Calculated properties

## HgIn2Te4 in I-42m
PBE0 results
computed least direct gap: 1.80 eV
measured: band gap 0.9 eV (defect stannite, single crystal, 300 K, direct, E perpendicular to c, electroreflectance)

## InN
HSEsol results
volume: 15.1 Å³/atom
measured: volume 15.39 Å³/atom (diffraction)

## ScNi2 in Fd-3m
vdW-DF2 results
volume: 14.6 Å³/atom
measured: volume 13.72 Å³/atom (diffraction)

## hexagonal YAlO3
r²SCANh results
lattice constant a: 3.450 Å
lattice constant c: 11.333 Å
measured: a = 3.68, c = 10.52 Å ((1,0)-type)